DFT results

## Ac3GeSe2 (Immm)
r2SCAN+rVV10 results
volume: 32.6 Å³/atom

## Ba3Dy2Zn2As2O5 (P4_2/mnm)
r2SCAN+rVV10 results
volume: 19.1 Å³/atom

## Hg2Ga4GeSiP8 (P-42m)
HSE06 results
volume: 21.0 Å³/atom

## FeWO4 (P2/c)
r2SCAN results
volume: 12.3 Å³/atom
observed: volume = 11.25 Å³/atom (diffraction)

## Fe3Ni (P4/mmm)
r2SCAN results
volume: 11.6 Å³/atom

## HoOsB2 (Pnma)
r2SCAN results
volume: 12.3 Å³/atom

## AlB2-type MoB2
r2SCAN results
volume: 8.7 Å³/atom
observed: volume = 8.36 Å³/atom (diffraction)

## TiSe (P6_3/mmc)
r2SCAN results
volume: 17.2 Å³/atom
observed: TiSe (Pnma): volume = 17.56 Å³/atom (diffraction)

## LaTiS3 (Pnma)
r2SCAN results
volume: 20.4 Å³/atom

## CaZnGaAs2 (R-3m)
r2SCAN results
volume: 21.9 Å³/atom

## Ca2AlGeO6 (Fm-3m)
r2SCAN+rVV10 results
volume: 10.3 Å³/atom

## KNa2CoV2O8 (P-3m1)
r2SCAN+rVV10 results
volume: 12.2 Å³/atom

## PbMg(TeO3)2 (P212121)
r2SCAN results
volume: 16.4 Å³/atom

## orthorhombic AgNbO3 (Pbcm)
r2SCAN results
volume: 12.2 Å³/atom
observed: volume = 12.15 Å³/atom (292 K, diffraction)

## Y2MnTe7 (Cmmm)
r2SCAN+rVV10 results
volume: 29.2 Å³/atom

## Sc4CON2 (R-3m)
r2SCAN results
volume: 11.8 Å³/atom